According to HSE06 hybrid DFT, CaPdCuGe2 (I-4m2) has a calculated E_gap of 0.00 eV. According to r2SCAN meta-GGA, Nb2RuMo2 (I4/mmm) has a calculated E_gap of 0.00 eV. At the SCAN level, Ba3SrTaNbS9 (P3m1) shows a calculated E_gap of 0.80 eV. According to HSE06 hybrid DFT, Na2LaBiS4 (P2/m) (uniaxial strain ε = +1.5% along [100]) has a calculated E_gap of 2.60 eV. According to HSE06 hybrid DFT, ordered Ge0.25Sn0.5Si0.25O2 (Cmm2) has a calculated E_gap of 3.43 eV. At the mTASK level, cinnabar (HgS) (P3221) shows a calculated E_gap of 2.30 eV. As measured, it has a band gap of 2.0 eV (α (cinnabar, hexagonal)). At the M06 level, InGa2AsSb2 (Cm) shows a calculated E_gap of 0.58 eV. According to LAK, TiTe4 (P4/mcc) has a calculated E_gap of 0.00 eV. At the r2SCAN+D4 level, ordered Cd0.25Zn0.75O (P-4m2) shows a calculated E_gap of 0.66 eV. In the lab, Cd0.25Zn0.75O (alloy, P63mc) shows a band gap of 2.46 eV (film, near-band-edge luminescence). At the HSE06 hybrid DFT level, HAlSe2 (Cm) shows a calculated E_gap of 2.99 eV. According to PBEsol+DMFT, Ru3CoNi2 (Pmmm) (in the Fe3CoNi2 lattice) has a calculated E_gap of 0.00 eV. At the HSE12s level, CaAuZn2Sn (I4mm) shows a calculated E_gap of 0.00 eV. According to PBEsol+D4, RbKMgH4 (I4mm) (under 15 GPa pressure) has a calculated E_gap of 3.55 eV. According to r2SCAN+D4, CuPt-ordered GaAs0.5Sb0.5 has a calculated E_gap of 0.00 eV. Experiment gives GaAs0.5Sb0.5 (alloy, F-43m) a band gap of 0.81 eV. According to HSE06 hybrid DFT, NaCl-type GaN has a calculated E_gap of 1.87 eV. In experiments on GaN (phase not stated), the band gap is 3.4 eV (direct, approximate). According to DFT (PBEsol), KSrRhF6 (P312) ((11-20) biaxial strain, ε = +1%) has a calculated E_gap of 1.96 eV. According to HISS+SOC, Ti4AlC2As (P-6m2) has a calculated E_gap of 0.00 eV. According to HSE06@PBE, MgCd2S3 (P3m1) ((0001) biaxial strain, ε = +3.6%) has a calculated E_gap of 2.33 eV. At the HSEsol level, RuCuBi2O6 (R3) (remark: not the ground state; doubtful) shows a calculated E_gap of 0.95 eV. At the DFT (PBEsol) level, TaZrCrRu (P4mm) (in the TaNbCrRu lattice) shows a calculated E_gap of 0.00 eV. According to DFT-LDA, Sc3AlAsS3 (Immm) has a calculated E_gap of 0.00 eV. According to OFR2, CsCl-type RhIn (Pm-3m) (-0.8% biaxial strain in the (110) plane) has a calculated E_gap of 0.00 eV. At the rVV10 level, Tl2Ga2S3Te (P3m1) (at 0.5 GPa) shows a calculated E_gap of 0.18 eV. According to sX-LDA, thortveitite-type Sc2Ge2O7 (C2/m) has a calculated E_gap of 6.14 eV.